Calculated properties

HSE06 run on WMoS4 [P-6m2], Sb substituting for Mo, under +2% of biaxial strain in the (0001) plane, 1 in 4 finished: calculated gap between filled and empty levels = 0.000 eV
PBEsol run on Al2 Ga1 In2 N5 [Imm2] finished: formation energy = -0.68 eV/atom
r2SCAN run on C1 Ge3 Si4 [P-43m], Cᵢ⁰ center, 32-atom simulation cell finished: density of states within about 0.4 eV of the Fermi level = 0.189 states/eV per atom
HSE06@PBE run on rhombohedral bismuth iodide [R-3], nanosheet, 3-layer slab finished: calculated smallest direct gap = 3.076 eV [expt.: bulk BiI3 (R-3): smallest direct gap = 1.96 eV (single crystal, spectroscopic ellipsometry)]
vdW-DF-C09 run on Mo2 Se1 Te7 W2 [P3m1], Va_Mo⁰ center (site 2 of 2), 36-atom simulation cell (remark: doubtful) finished: net spin moment of the cell = 0.498 μB, largest spin moment on one atom = 0.079 μB
PBEsol run on (010)-oriented Al6 Co1 Ni3 Ru2 surface [Cmmm], 12.5 Å thick (remark: doubtful: it includes the strain energy of another functional's geometry) finished: surface energy = 2.23 J/m2
rVV10 run on (001)-oriented N3 Nb1 Ti2 surface [I4/mmm], 6.4 Å thick finished: work function = 3.31 eV
LDA run on As2 Ga2 In1 Sb1 [P3m1], Va_Sb⁰ center, 24-atom simulation cell finished: mean outward shift of the defect site's first shell of neighbours = -0.202 Å, largest shift of a host atom = 0.377 Å
LDA run on titanium monoxide [P-6m2] (remark: doubtful: it includes the strain energy of another functional's geometry) finished: formation energy = -3.01 eV/atom [expt.: TiO (phase not stated): formation enthalpy = -542.7 kJ/mol (298.15 K)]
PET-MAD-S 1.6+D3(BJ) (machine-learned potential) run on WSSe [Cm], sheet, 1 layer finished: cleavage energy = 0.43 J/m2
MACE-MPA-0 (machine-learned potential) run on RuB2 [Pmmn], neutral O interstitial, 24-atom cell, B-rich finished: formation energy = 1.33 eV
PBEsol+D3 run on tetradymite-type Sb₂SeTe₂, nanosheet, 3-layer slab finished: calculated smallest direct gap = 0.270 eV [expt.: bulk Sb2SeTe2 (R-3m): band gap = 0.34 eV (296 K, optical transmission)]